First-principles data

At the PBEsol level, a Zn-for-Al substitution (ZnAl) in rhombohedral AlCu₂InO₄ (R-3m) (1 in 4) shows a calculated largest gap near E_F of 0.652 eV and a calculated energy separation between the highest filled and lowest empty states of 0.000 eV.
According to HSE06, WSSe (P-6m2) has a calculated largest gap near E_F of 1.398 eV and a calculated energy separation between the highest filled and lowest empty states of 1.398 eV. As measured, WSSe (P3m1) has an optical gap of 1.84 eV (film, 1 layer, photoluminescence band centre).